## BaFe2Se4 [I4/m], (001) biaxial strain, ε = +1.5%
r2SCAN+rVV10 results
remark: not the ground state
density of states within about 0.2 eV of the Fermi level: 0.368 states/eV per atom
spin polarisation near the Fermi level: 90.65 %
largest spin moment on one atom: 2.647 μB
experiment: unstrained BaFe2Se4 (I4/m): ordered moment = 2.09 μB (for Fe, 2 K, neutron powder diffraction)

## NdRh6Ge4 [P-6m2], under an applied pressure of 8 GPa
r2SCAN results
lattice constant a: 7.075 Å
lattice constant c: 3.814 Å
density: 10.57 g/cm³
mean distance to the nearest neighbour: 2.504 Å
shortest distance from Ge to its first shell of neighbours: 2.445 Å
longest distance from Ge to its first shell of neighbours: 2.518 Å
experiment: NdRh6Ge4 (P-6m2) at ambient pressure: a = 7.144 Å (single crystal, single-crystal X-ray diffraction)